Simulation summary

DFT (r2SCAN) run on monoclinic Mo₄WS₄Se₆ in #8, atomically thin sheet, 1 layer thick finished: hole effective mass (harmonic mean over directions) = 0.557 m_0
hybrid DFT (HSE06) run on Ag2In in Pnma, (010) surface, 4.2 Å film finished: E_vac − E_F = 4.08 eV
DFT (PBEsol) run on CuPdSr₂As₄, (110) slab, ca. 8 Å thick, in the ordered crystal's own setting, outermost Pd sites occupied by Ni finished: DOS within ~0.2 eV of E_F = 0.447 states/eV per atom
r2SCAN+SOC run on monoclinic Cd₅SSeTe₃ in #8 finished: hole effective mass (harmonic mean over directions) = 0.196 m_0
SG4 run on orthorhombic MgCaS₂ in #63 finished: enthalpy of formation = -1.65 eV atom⁻¹
DFT (r2SCAN) run on monoclinic AlInSc₆N₈ in #8, neutral scandium vacancy (V_Sc) (site 4 of 6), supercell size: 32 atoms finished: average outward relaxation of the first-neighbor shell around the defect = 0.148 Å, maximum host-atom displacement = 0.183 Å
hybrid DFT (HSE06) run on tetragonal Ca₄Sr₃ in #139 finished: DOS within ~0.4 eV of E_F = 1.089 states/eV per atom
r2SCAN+SOC run on cubic SnAuYCa in #216, (110)-oriented surface, 10.3 Å slab (remark: doubtful: it includes the strain energy of another functional's geometry) finished: surface formation energy = 0.73 J/m²
DFT (r2SCAN) run on K2TlPO4 in Imm2 finished: enthalpy of formation = -2.14 eV atom⁻¹
PBEsol+DMFT run on tetragonal RuMoHf₂ in #123, (110)-oriented surface, 4.6 Å slab finished: largest screened d-shell local moment in the paramagnetic phase = 0.200 μB, largest instantaneous d-shell magnetic moment = 1.789 μB, ratio of the quasiparticle effective mass to the band mass = 1.080
DFT (PBEsol) run on Ti3CoPd2 in P4/mmm, neutral Co vacancy, 24-atom cell finished: average outward relaxation of the first-neighbor shell around the defect = -0.032 Å, maximum host-atom displacement = 0.081 Å
DD-PBE0 run on orthorhombic silver(I) dicyanamide in #62, arsenic atom occupying a carbon lattice site (As_C) (site 2 of 2), 1/16 substitution finished: calculated E_gap (HOMO-LUMO) = 2.439 eV, cell spin magnetic moment = 1 μB, maximum local spin moment = 0.532 μB
MACE-MPA-0 (machine-learned potential) run on BaCu2SnSe4 in Ama2, V substituting for Sn, 1 in 4 finished: energy of substitution = -0.40 eV
hybrid DFT (HSE06) run on monoclinic Zn₂Cd₄S₃Te₃ in #8 finished: calculated bandgap = 1.01 eV
hybrid DFT (HSE06) run on SnAg₄Se₅, (001) slab, about 8 Å thick, with lead in place of the outermost tin finished: calculated bandgap = 0.00 eV
DFT (r2SCAN) run on hexagonal Sr₃NBi in #194 finished: calculated bandgap = 0.75 eV [measured: Sr3NBi (Pm-3m): optical gap 0.89 eV (at an unstated temperature, by diffuse reflectance, on a powder)]
DFT (r2SCAN) run on Mg4ZnSn3 in P4/mmm, (110) surface, 9.1 Å film finished: surface formation energy = 0.54 J/m²
DFT (r2SCAN) run on monoclinic ZnCa₅O₆ in #12, (010)-oriented surface, 10.0 Å slab finished: VBM depth below vacuum = 3.51 eV
HSE03 run on tetragonal Ir₂Ta in #141, (101)-oriented surface, 7.7 Å slab (remark: doubtful: it includes the strain energy of another functional's geometry) finished: surface formation energy = 3.47 J/m²
DFT (PBEsol) run on tetragonal AgSrTeF in #129, (100)-oriented surface, 10.7 Å slab finished: calculated bandgap = 0.72 eV
N12 run on Sn2GeSi in Pm finished: DOS within ~0.2 eV of E_F = 0.070 states/eV per atom
DFT-LDA run on orthorhombic Al₄In₄As₃Sb₅ in #42, neutral arsenic-on-aluminum antisite defect (As_Al) (next to 2 As and 2 Sb), 32 atoms per supercell, pure elements as reference (remark: doubtful: it includes the strain energy of another functional's geometry) finished: ΔE_f = 1.64 eV
DFT (r2SCAN) run on tetragonal Al₂Co₃Ti in #123 finished: lattice parameter along the a axis = 2.892 Å, lattice constant c = 8.590 Å, mass per unit volume = 6.438 g/cm³, avg. NN distance r_NN = 2.487 Å, mean separation ⟨d⟩ between titanium and its 12 closest neighbors = 2.634 Å
r2SCAN+D3(BJ)+SOC run on trigonal Pt₅SSe₈Te in #156, neutral selenium vacancy (V_Se) (site 8 of 8), supercell size: 45 atoms finished: DOS within ~0.4 eV of E_F = 0.236 states/eV per atom